Computed values

crystal, symmetry, functional, result, experiment
Cr2 Pd1 S6 Tl2, #12, r2SCAN shifted to the HSE06 gap, principal refractive index at 589 nm (axis inclined 45° to c) 2.86; index of refraction for b-polarized light (589 nm) 3.10; refractive index for 589 nm light polarised at an angle of 29° to the a-axis 3.94, -
Pd2 Sc3 Zn3, #189, r2SCAN, spectral reflectance R(λ) at 450 nm 52 %; spectral reflectance R(λ) at 550 nm 58 %; spectral reflectance R(λ) at 633 nm 58 %; spectral reflectance R(λ) at 650 nm 60 %, -
NH4HCO3, Pccn, r2SCAN+rVV10, N 2p electron count per atom (filled states) 4.2; occupied N 2p band centre relative to the VBM -6.64 eV, -
Pd2 Pt4 V1, #12, r2SCAN, calculated bandgap energy 0.00 eV, -
Au4 In1 Sb1, #13, r2SCAN, E_form -0.05 eV atom⁻¹, -
B5 Cu3 Pt9, #189, r2SCAN, spectral reflectance R(λ) at 450 nm 47 %; spectral reflectance R(λ) at 550 nm 53 %; spectral reflectance R(λ) at 633 nm 60 %; spectral reflectance R(λ) at 650 nm 61 %, -
RhPtBi4, P21/c, r2SCAN+rVV10, plasma energy ħω_p 3.27 eV; Fermi-surface rms average of vF 3.81 ×10⁵ m/s; ρ·λ 19.7 ×10⁻¹⁶ Ω m²; lowest free-carrier plasma energy 3.12 eV; maximum plasma frequency 3.46 eV; product of resistivity and electron mean free path along the most favourable axis 18.2 ×10⁻¹⁶ Ω m², -
2H-MoSe2, -, r2SCAN+rVV10, ab-plane hole mass 0.94 m_0; mh* (∥ c) 1.0 m_0, "MoSe2 (P63/mmc): hole mass 0.6 m_e (monolayer, 80 K, micro-ARPES)"